Calculated properties

| Crystal | Symmetry | System | Method | Remark | Result | experiment |
|---|---|---|---|---|---|---|
| VSn2 | P6422 | - | r²SCAN | - | cell volume per atom 19.7 Å³/atom | VSn2 (Fddd): volume 20.24 Å³/atom (diffraction) |
| Yb6O6SeS2 | #162 | - | GGA-PBEsol | 4f levels left out | isotropic shear modulus μ (Hill approximation) 76.09 GPa; polycrystalline Young's modulus (Hill) 192.7 GPa; elastic stiffness coefficient c11 231.4 GPa; elastic stiffness coefficient c12 101.6 GPa; elastic stiffness coefficient c13 84.49 GPa | - |
| Ta4InC2As | #187 | - | r²SCAN | - | ΔEf -0.58 eV atom⁻¹ | - |
| AlGeTaO6 | #102 | - | GGA-PBEsol | - | elastic stiffness coefficient c13 151.8 GPa; elastic stiffness coefficient c33 498.8 GPa; elastic stiffness coefficient c44 132.7 GPa; ν (Hill average) 0.265; longitudinal wave velocity of the polycrystalline aggregate 7.643 km s⁻¹; polycrystalline transverse sound velocity 4.323 km s⁻¹ | - |
| VHf3S4Te4 | #156 | +2.4% [11-20]/[0001] shear strain | r2SCAN+rVV10 | - | magnetic moment per atom 0.10 μB per atom | - |
| strontium copper tin germanide (SrCuSn2Ge) | #107 | - | r2SCAN+rVV10 | - | cell volume per atom 23.4 Å³/atom | - |
| manganese aluminum telluride (Mn3AlTe6) | #6 | at 4.5 GPa | GGA-PBEsol | - | maximum distance from Te to its first-shell neighbors 2.813 Å; volumetric strain -10.69 % | - |
| hafnium titanium tungsten carbide (HfTi3WC5) | #160 | - | PET-OMat-S (machine-learned potential) | without LO-TO splitting | highest-frequency Γ mode without LO–TO splitting 703 cm-1 | - |
| niobium aluminum gallium carbide (Nb6AlGaC2) | #38 | +1% equibiaxial strain in (010) | r²SCAN | - | calculated VBM–CBM gap 0.00 eV | - |
| K2VCl3F | Immm | spins ferromagnetic | GGA-PBEsol | - | D(E) averaged from about 0.4 eV below to about 0.4 eV above EF 0.258 states/eV per atom; spin polarization near the Fermi level 100 %; largest local spin magnetic moment μ_spin 2.111 μ_B | - |
| K2TeI2Br2 | #59 | - | PET-OMAD-S (machine-learned potential) | - | bulk modulus 12 GPa | - |
| Fe3Co4Ni3 | P3m1 | - | HSEsol | - | calculated VBM–CBM gap 0.00 eV | - |
| L12 FePt3 | - | - | mBEEF | not the ground state | magnetic moment per atom 1.11 μB per atom | Fe0.25Pt0.75 (alloy, Fm-3m): saturation moment per atom 0.94 μB (4.2 K, magnetization) |
| FePtNi4 | Cmmm | +4.5% biaxial strain in the (100) plane, other dimensions held | r²SCAN | - | average distance from each atom to its closest neighbor 2.563 Å; minimum distance from Ni to its nearest neighbors 2.499 Å; maximum distance from Ni to its first-shell neighbors 2.704 Å | - |
| intermetallic CaLaFe4Pb4 | #123 | - | SevenNet-0 (machine-learned potential) | without LO-TO splitting | highest-frequency Γ mode without LO–TO splitting 221 cm-1 | - |
| MnAu6Cd | C2/m | - | WC | - | D(E) averaged from about 0.2 eV below to about 0.2 eV above EF 0.358 states/eV per atom; spin polarization near the Fermi level -21.00 %; largest local spin magnetic moment μ_spin 3.893 μ_B | - |
| sodium lead iodide (Na2PbI4) | #65 | - | GGA-PBEsol | - | calculated VBM–CBM gap 2.75 eV | - |
| Rb2LiNF6 | #225 | - | HSE | - | cell volume per atom 13.2 Å³/atom | - |
| PtSi2O4 | P21/c | - | r2SCAN+rVV10 | - | ΔEf -1.72 eV atom⁻¹ | - |
| BaCa2Hg4 | Immm | - | SevenNet-l3i5 (machine-learned potential) | - | bulk modulus 29 GPa | - |
| RbNaLiNiO2 | I-4m2 | - | r²SCAN | without LO-TO splitting | highest-frequency Γ mode without LO–TO splitting 645 cm-1 | - |
| L12 TiAl3 | #221 | -1% strain applied along the [110] axis | EAM (force field) | - | cell volume per atom 16.5 Å³/atom | - |
| Hf4CrC2N3 | #107 | - | HSEsol | not the ground state; doubtful | cell volume per atom 11.3 Å³/atom | - |
| Ca2LaPt2PdSn3 | #38 | - | r²SCAN | - | bulk modulus 87 GPa | - |
| Sn3Ge12C | #156 | - | MACE-MPA-0 (machine-learned potential) | - | isotropic shear modulus μ (Hill approximation) 27.87 GPa; polycrystalline Young's modulus (Hill) 72.57 GPa; elastic stiffness coefficient c11 96.76 GPa; elastic stiffness coefficient c12 42.91 GPa; elastic stiffness coefficient c13 38.68 GPa; elastic stiffness coefficient c33 115.9 GPa | - |
| SbNiCl6 | #148 | at 3 GPa | HSE | - | largest local spin magnetic moment μ_spin 1.583 μ_B | - |
| CmCl3 | #176 | +3.6% [11-20]/[1-100] shear strain | mTASK | - | calculated VBM–CBM gap 5.33 eV | - |
| BeMg3S2Se2 | #160 | -1.5% equibiaxial strain in (10-10) | r²SCAN | - | mh* (harmonic average over directions) 0.661 m₀; elastic strain energy 2.429 meV atom⁻¹; mean in-plane normal stress in the tension-positive convention -0.876 GPa | - |
| BaAu2O2 | I41/amd | - | WC | - | elastic-constant Debye temperature TD 169.3 K | - |
| intermetallic FeCoAl2 | #123 | - | WC | - | cell volume per atom 11.5 Å³/atom | - |
| rubidium iron oxide (Rb3FeO4) | #139 | - | DFT-LDA | - | largest local spin magnetic moment μ_spin 2.837 μ_B | - |
| BeCu2SiS4 | #121 | - | r2SCAN+D3(BJ) | - | cell volume per atom 16.3 Å³/atom | - |